First-principles data

As measured, Hf0.2Ti0.8N (alloy, Fm-3m) has a Young's modulus of 447 GPa (film, Berkovich nanoindentation). At the GFN1-xTB (tight binding) level, ordered Hf0.2Ti0.8N [I4/mmm] shows a G_VRH of 110.2 GPa, a polycrystalline Young's modulus (Hill) of 283.8 GPa, a C11 of 389.5 GPa, a C12 of 150.8 GPa, a C13 of 139.8 GPa and a C33 of 368.8 GPa.
According to r2SCAN, Ir8 W1 [I4/mmm] has an E_form of -0.16 eV atom⁻¹.
At the HSE06 level, W1 Zr8 [I4/mmm] shows a DOS within ~0.2 eV of EF of 1.262 states/eV per atom.
According to BLYP+U, Am1 Br2 [P21/c] has a net spin moment of 2.33 Bohr magnetons per atom.
According to r2SCAN, ordered Ge6.5Si0.5C [Cm] (ε_[001] = -2%, uniaxial) has a volume per atom of 19.3 Å³/atom.
According to PBEsol, C1 Co2 Mg1 Rh1 [P4/mmm] has a DOS within ~0.2 eV of EF of 0.669 states/eV per atom, a DOS spin polarization near EF of -56.27 %, a max. atomic spin moment ms of 0.509 μ_B, a magnetocrystalline anisotropy energy E_MCA (positive favors an easy axis) of -0.038 meV per atom, a magnetocrystalline anisotropy energy per unit volume (positive values favor an easy axis) of -0.539 MJ/m³ and an atomic orbital magnetic moment (most magnetic element) of 0.004 μ_B.
According to PBEsol, Ba2Os2O7 [Fd-3m] has a volume per atom of 13.8 Å³/atom.
According to SOGGA, N2 O1 Ta1 Y1 [Pmc21] has an E_form of -2.03 eV atom⁻¹.